Calculated properties

Within r2SCAN, for the best-conducting or the mean polarisation, the zirconium nitride Zr6N7 (R-3) (remark: above a zero of ε1 at 2.12 eV that is too damped to count) is found to have a first plasmon energy E_p (best-conducting or mean polarisation) of 14.72 eV. Within r2SCAN+rVV10, PbGeTe2 (R3m) is found to have a formation energy of -0.23 eV/atom. SiPF7 (P1) was studied in r2SCAN+rVV10, where its theoretical density equals 2.41 g/cm³ and its cohesive energy per atom equals 4.62 eV/atom. Within Boltzmann equation in PET-OMat, on a structure that the potential relaxed and DFT didn't, MgMnAl2O6 (R3) (temperature: 300) is found to have an average phonon thermal conductivity at 300 K from Boltzmann transport with an ML potential of 18.09 W/mK, a κ_L along the highest-κ_L direction (BTE, MLIP, 300 K) of 18.48 W/mK, a smallest principal value of the MLIP-based BTE lattice thermal conductivity tensor at 300 K of 17.30 W/mK, a κ_L anisotropy (max/min) at 300 K from the phonon BTE with an ML potential of 1.07, an average isotopically pure lattice thermal conductivity at 300 K (BTE, machine-learning potential) of 18.22 W/mK and a mean frequency-normalised phonon linewidth at 300 K from MLIP-based Boltzmann transport of 0.93 %. Within HSE06 with spin-orbit coupling where it matters, averaged at 300 K, the cesium potassium thallium fluoride Cs2KTlF6 (Fm-3m) is found to have an average hole effective mass (HSE06) of 3.17 m₀. CaMg(O2)2 (R-3) was studied in r2SCAN+rVV10, where its theoretical density equals 3.19 g/cm³, its signed distance to the hull of all other phases (positive above) equals 143 meV/atom and its cohesive energy per atom equals 4.56 eV/atom. the barium copper tungsten oxide Ba2CuWO6 (C2/m) was studied in r2SCAN+U, where its shear modulus G equals 43 GPa and its elastic modulus (E) equals 114 GPa. Within r2SCAN+rVV10, SrMgI4 (Pnma) is found to have a theoretical density of 3.91 g/cm³ and a cohesive energy per atom of 3.08 eV/atom. Within Boltzmann equation in r2SCAN, InGa4N5 (P21) is found to have a fraction of the phonon thermal conductivity carried by interband tunneling at 300 K (r2SCAN BTE) of 0.26 %, a ratio of largest to smallest principal lattice thermal conductivity at 300 K from the phonon Boltzmann equation at the r²SCAN level of 1.26, a lattice thermal conductivity along the least conductive direction at 300 K (BTE, r2SCAN) of 65.29 W/mK, an average phonon linewidth-to-frequency ratio at 300 K from the Boltzmann transport equation with r2SCAN of 0.22 % and an isotropic average of the lattice thermal conductivity at 300 K at the r2SCAN level of 72.6 W/mK. Experiment gives InGa4N5 (alloy, P63mc) a thermal conductivity of 4.7 W/(m K) (film, doped, 125 nm, along c, 295 K, time-domain thermoreflectance). Within r2SCAN+rVV10, Cs2RbInBiAs (Ima2) is found to have a theoretical density of 4.93 g/cm³, a signed distance to the hull of all other phases (positive above) of 13 meV/atom and a cohesive energy per atom of 2.35 eV/atom. Within r2SCAN+rVV10, Ca2Hf2OF12 (Cm) is found to have a magnetic moment of 0.00 μB per atom. Within r2SCAN+rVV10, the potassium copper titanium sulfide K2Cu2TiS4 (P4_2/mcm) is found to have a shear modulus G of 22 GPa and an elastic modulus (E) of 56 GPa. Within r2SCAN, B2PS (P-3m1) is found to have a magnetic moment of 0.00 μB per atom. The (1 2 1) facet of chromium carbide Cr2C (Pbcn) was studied in r2SCAN, where its vacuum work function equals 4.59 eV. Within r2SCAN+U, the lutetium copper iron oxide Lu2Cu3FeO6 (C2/m) is found to have a shear modulus G of 41 GPa and an elastic modulus (E) of 113 GPa. α-LaS2 was studied in r2SCAN+rVV10, where its volume equals 23.0 Å^3/atom. Experimentally, LaS2 (Pnma) has a volume of 22.93 Å³/atom (diffraction). the calcium copper phosphide CaCuP (P6_3/mmc) was studied in HSE06, where its minimum vertical separation between the two lowest conduction bands near the CBM (HSE06, up to 5 eV) equals 0.08 eV and its HSE06-calculated limited DOS effective mass of electrons equals 2.51 m₀. Within r2SCAN, the lutetium scandium molybdenum carbide LuScMo2C4 (P-3m1) is found to have a formation energy of -0.40 eV/atom. the copper vanadium telluride Cu2VTe2 (I-42d) was studied in HSE06+D3, where its site magnetic moment (max.) equals 2.53 μB, its magnetization equals 0.00 T and its E(lowest non-FM order) − E(FM) equals -23 meV per magnetic atom. Ti5Si3C (P6_3/mcm) was studied in r2SCAN, where its theoretical density equals 4.50 g/cm³, its signed distance to the hull of all other phases (positive above) equals -9 meV/atom, its cohesive energy per atom equals 5.87 eV/atom and its DOS at E_F equals 0.56 per eV per atom. the (1 1 0) Cs2HgSiTe4 surface (I-42m) was studied in r2SCAN+rVV10, where its ionization energy equals 3.16 eV. Within Boltzmann equation in r2SCAN+U, the barium uranium oxide Ba2U2O7 (Imma) (temperature: 600) is found to have a mean relative phonon linewidth at 600 K (BTE, r2SCAN+U) of 9.50 %. Within r2SCANh, of the electrons alone, at long wavelengths, LaSbS3 (P21/c) is found to have a birefringence of 0.331 and an optical index n of 2.756. Within r2SCAN, Sc2TiB4O (R-3m) is found to have a magnetic moment of 0.00 μB per atom. Within r2SCAN, the bismuth aluminum oxide Bi2Al4O9 (Pbam) is found to have a bulk modulus K of 122 GPa. In the lab, it shows a bulk modulus of 122 GPa (synchrotron powder XRD in diamond anvil cell). ScC (R-3c) was studied in r2SCAN, where its magnetic moment equals 0.00 μB per atom. half-Heusler FeZrTe was studied in r2SCAN+rVV10, where its formation energy equals -0.46 eV/atom. Within r2SCAN+rVV10, GeSO4 (Pnma) is found to have a bulk modulus K of 30 GPa. Within r2SCAN+U, BaCo2(PO4)2 (R-3) is found to have a formation energy of -2.46 eV/atom. Within HSE06, ordered WSe1.5S0.5 (P-6m2) is found to have a calculated smallest direct gap of 1.04 eV. Ba2Y2Sc2HfRu2As2O8 (I4/mmm) was studied in LDA, where its theoretical density equals 7.33 g/cm³, its signed distance to the hull of all other phases (positive above) equals 41 meV/atom and its DOS at E_F equals 0.21 per eV per atom. FeGe2 (I4/mcm) was studied in r2SCAN+DMFT at 600 K with a fixed double counting, where its relative change in resistivity for a tenfold reduction in the assumed scattering rate equals 41 % and its paramagnetic DMFT electronic thermal conductivity at 600 K equals 19.5 W/mK.